Crystal, Space group, Case, experimental value, Method, Remark, Result
B1 InN(001) surface, -, 7.0 Å slab, -, PBEsol, doubtful, WF 4.33 eV
HfSnSi2O8, Fmm2, -, -, SevenNet-0 (machine-learned potential), doubtful: the cell and its end members may not have kept one structure, formation energy referenced to the Fmmm phases of HfSiO4 and SnSiO4 -25.70 meV/atom
LaSbO4, Pbcn, "(010) surface, 6.5 Å film", -, PBE, doubtful: it includes the strain energy of another functional's geometry, surface energy 0.90 J/m²
hexagonal CsLuAsBr, "P-6m2, no. 187", "O_i^0, simulation box of 32 atoms", -, AM05, -, M_tot per cell 1.999 Bohr magnetons; maximum site-projected spin moment 0.479 Bohr magnetons
wurtzite GeC, P63mc, "(10-10) surface, 11.3 Å film, hydrogen-capped", -, r2SCAN, -, theoretical E_gap 2.95 eV
trigonal SnSi2Ge3, "P3m1, no. 156", "Sb_Ge (next to 1 Ge and 3 Sn), substitution level 1/12", -, PBE, -, substitution energy E_sub 0.67 eV
monoclinic ZrCS(010) surface, "C2/m, no. 12", 5.4 Å slab, -, PET-OMat-S (machine-learned potential), -, surface energy 1.05 J/m²
AgI-IV, -, "isolated sheet, layer count 2", -, PBE+D4, -, EA 3.82 eV
tetragonal Mg2ZnO3(001) surface, "I4/mmm, no. 139", 12.7 Å slab, -, PBEsol, -, VBM depth below vacuum 4.52 eV
Rh2Sn, Pnma, -, volume = 15.94 Å³/atom (diffraction), SevenNet-l3i5 (machine-learned potential), -, volume 16.3 Å3/atom
rhombohedral BiRuO3(11-20) surface, "R3c, no. 161", 5.8 Å slab, -, r2SCAN, -, DOS near E_F (about ±0.2 eV) 0.663 states/eV per atom
zinc-blende InAs, F-43m, -, volume = 27.79 Å³/atom (diffraction), PBE, -, volume 29.8 Å3/atom
monoclinic HfTiS4, "P2/m, no. 10", "isolated sheet, thickness 1 layer", -, SCAN, -, VBM depth below vacuum 6.34 eV
1T-TiSe2, -, -, -, SCAN, doubtful: it includes the strain energy of another functional's geometry, formation energy from the elements -1.26 eV/atom
orthorhombic HfTiZr2Nb2N6, "Amm2, no. 38", -, -, rSCAN, -, DOS near E_F (about ±0.4 eV) 0.401 states/eV per atom
alpha-quartz SiO2, "P3221, no. 154", "F_O, substitution level 1/18", -, r2SCAN, -, M_tot per cell 1 Bohr magnetons; maximum site-projected spin moment 0.287 Bohr magnetons
orthorhombic Ga2AlAsSb2, "Imm2, no. 44", -, -, PBEsol, -, volume 26.7 Å3/atom
CrB-type ZrSi(010) surface, -, 14.8 Å slab, -, PBEsol, -, WF 3.26 eV
monoclinic Cd2Mg5Zn3Te10, "Pm, no. 6", -, -, LDA, -, theoretical E_gap 1.19 eV
triclinic Cd3Hg3Se2Te4, "P1, no. 1", "I_Se (site 1 of 2), substitution level 1/4", -, r2SCAN, -, theoretical energy separation between the highest filled and lowest empty states 0.000 eV
zinc-blende SiSn(110) surface, -, "film thickness: 6.4 Å, termination: H", -, PBEsol, -, VBM depth below vacuum 4.72 eV
cubic Ca4TeSe3, "Pm-3m, no. 221", -, -, PBEsol, -, volumetric mass density 4.044 g/cm^3; mean nearest-neighbour (NN) spacing 2.998 Å; unit-cell parameter a 5.995 Å; mean bond length at the Se site for 6-fold coordination 2.998 Å; mean bond length at the Te site for 6-fold coordination 2.998 Å
orthorhombic Co4Pd(010) surface, "Immm, no. 71", 5.3 Å slab, -, MACE-MPA-0 (machine-learned potential), -, surface energy 2.27 J/m²
orthorhombic Fe2N(001) surface, -, 7.1 Å slab, -, PBE, -, DOS near E_F (about ±0.2 eV) 1.025 states/eV per atom; degree of spin polarisation around E_F -34.43 %; maximum site-projected spin moment 2.307 Bohr magnetons